DD-PBE0 predicts that Cs2SrCdCl6 (space group Fm-3m) (-1.6% (110) biaxial strain) has a calculated minimum direct energy gap of 7.503 eV.
DD-r2SCANH gives HfSn2S6 (space group R-3) a calculated minimum direct energy gap of 2.206 eV.
HSE06 predicts that SiGe2 (space group Imm2) has a calculated minimum direct energy gap of 1.623 eV.
WC gives Cs3Li3Bi2 (space group R-3m) a calculated minimum direct energy gap of 0.932 eV.
rev-vdW-DF2 predicts that YGaSe3 (space group P3m1) has a calculated minimum direct energy gap of 0.220 eV.
r2SCAN0 gives bismuth vanadate (BiVO4) (space group C2/m) (in the unit cell of InVO4) a calculated minimum direct energy gap of 4.265 eV.
HISS+SOC predicts that CsK2Au3Bi2 (space group R-3m) has a calculated minimum direct energy gap of 1.298 eV.
r²SCAN predicts that Na2La2SSe3 (space group P3m1) has a calculated minimum direct energy gap of 2.696 eV.
HSE06 gives Cd2Si2P3Sb (space group C2) a calculated minimum direct energy gap of 1.475 eV.
PBEsol predicts that Mg2Zn3SSe4 (space group R3m) (-0.8% (10-10) biaxial strain) has a calculated minimum direct energy gap of 1.534 eV.
PBEsol gives Ra4BiP3H4 (space group R3m) a calculated minimum direct energy gap of 0.462 eV.
GW (G₀W₀@PBEsol) gives ZrRhBi (space group F-43m) (on the lattice of ZrRhSb) a calculated minimum direct energy gap of 1.762 eV.
TASK gives Hf2SSe3 (space group P-1) a calculated minimum direct energy gap of 1.414 eV. Experiment gives Hf2SSe3 (alloy, P-3m1) a band gap of 1.35 eV (300 K, optical absorption edge).
LDA gives RbPbIrH6 (space group P3m1) (in the unit cell of CsPbIrH6) a calculated minimum direct energy gap of 2.052 eV.
HISS predicts that Cd3Sn3Se2Te4 (space group C2/m) (in the unit cell of Pb3Sn3Se2Te4) (remark: doubtful) has a calculated minimum direct energy gap of 0.809 eV.
HSE06 gives thallium(I) orthovanadate (Tl3VO4) (space group Imm2) a calculated minimum direct energy gap of 3.592 eV.
r2SCANh gives CdHgZn2Se4 (space group P-42m) (in the unit cell of CdHgZn2S4) a calculated minimum direct energy gap of 1.713 eV.
HSE06 predicts that Ti2PtNiGe2 (space group R3m) (uniaxially strained by +2% along [0001]) has a calculated minimum direct energy gap of 1.650 eV.
HSE06 gives InGaSb2O8 (space group P-1) a calculated minimum direct energy gap of 2.939 eV.
AM05+U gives Cu2S3 (space group Fdd2) (in the unit cell of Ag2S3) a calculated minimum direct energy gap of 1.497 eV.
HSE06 predicts that B4P2AsSb (space group P3m1) has a calculated minimum direct energy gap of 1.823 eV.
DD-PBE0 predicts that RbScTe2 (space group P63/mmc) (+0.8% (0001) biaxial strain) has a calculated minimum direct energy gap of 2.312 eV.
DD-r2SCANH predicts that Ra2LaSbO6 (space group R-3) (uniaxially strained by -0.75% along [11-20]) has a calculated minimum direct energy gap of 6.830 eV.
HSEsol gives Ca2AuO2I (space group R-3m) a calculated minimum direct energy gap of 3.845 eV.
evGW0@r2SCAN gives magnesium orthosilicate (Mg2SiO4) (space group P-3m1) (+1.5% (0001) biaxial strain) a calculated minimum direct energy gap of 7.908 eV. In the lab, unstrained Mg2SiO4 (Pnma) shows an optical gap of 8.4 eV (optical absorption and reflectivity).
r²SCAN gives Ba2HfZrO6 (space group Fm-3m) (at 20 GPa) a calculated minimum direct energy gap of 4.139 eV.
LMBJ predicts that SrPtAs2O8 (space group C2/m) (in the unit cell of BaPtAs2O8) has a calculated minimum direct energy gap of 2.927 eV.
WC gives MgZn2O3 (space group I-4m2) (P = 8 GPa) a calculated minimum direct energy gap of 1.503 eV. Experiment gives MgZn2O3 (alloy, P63mc) a band gap of 3.99 eV (film, optical transmission).
evGW0@r2SCAN predicts that LiSrN (space group P42/mmc) has a calculated minimum direct energy gap of 1.604 eV.
B3LYP gives B2NP (space group P-4m2) (biaxially strained by +2% in the (001) plane, cell otherwise fixed) a calculated minimum direct energy gap of 2.214 eV.
PBEsol predicts that Pb2SSe (space group R-3m) has a calculated minimum direct energy gap of 0.180 eV. In the lab, PbS0.5Se0.5 (alloy, Fm-3m) shows a band gap of 0.33 eV (300 K).
PBEsol gives LaPtSb (space group F-43m) a calculated minimum direct energy gap of 0.280 eV.